Computed values

| Formula | Symmetry | System | observed | Functional | Remark | Computed smallest direct gap [eV] |
|---|---|---|---|---|---|---|
| MgSnSb<sub>2</sub> | I-42d | - | - | HSE06 | - | 0.980 |
| (100) ScIn<sub>3</sub>GaN<sub>5</sub> surface | Imm2 | d<sub>slab</sub> = 5.2 Å | - | HSE06 | doubtful: the cells may differ in a second way, such as a distortion that only some of them made, so their differences needn't come from the stated change | 0.866 |
| (001) β-OsP<sub>4</sub> surface | P-1 | d<sub>slab</sub> = 18.7 Å | bulk OsP4 (h, triclinic, P-1): band gap = 0.6 eV (powder, 450 to 500 K, thermal gap, twice the resistivity activation energy, resistivity vs temperature) | r²SCAN | - | 0.698 |
| (010) Cd<sub>4</sub>HgS<sub>5</sub> surface | Imm2 | d<sub>slab</sub> = 10.3 Å | - | r²SCAN | - | 1.535 |
| (11-20) KHS surface | R3m | d<sub>slab</sub> = 9.8 Å | - | HISS | - | 4.547 |
| (100) Cd<sub>4</sub>ZnTe<sub>5</sub> surface | I-4 | d<sub>slab</sub> = 10.1 Å | Cd0.8Zn0.2Te (alloy, F-43m): optical gap = 1.57 eV (300 K, transmission cut-on energy, optical transmission) | N12-SX | - | 1.884 |
| GaSF | Pnnm | freestanding sheet, N = 4 layers | - | LDA | - | 3.145 |
| (11-20) NaLiBe<sub>2</sub>As<sub>2</sub> surface | P-3m1 | d<sub>slab</sub> = 5.7 Å | - | sX-LDA | - | 1.762 |
| Ag<sub>2</sub>CdSiS<sub>4</sub> | I-42m | - | Ag2CdSiS4 (Pmn21): band gap = 2.56 eV (powder, diffuse reflectance) | HSE12 | - | 2.601 |
| (100) LuBiO<sub>3</sub> surface | Pnma | d<sub>slab</sub> = 6.1 Å | - | PBEsol | - | 2.728 |
| (010) Pb<sub>3</sub>SnSSe<sub>3</sub> surface | Cm | d<sub>slab</sub> = 10.6 Å | - | HSE06 | - | 1.237 |
| (11-20) MgCdSTe surface | R3m | d<sub>slab</sub> = 10.8 Å | - | HSE06 | - | 2.248 |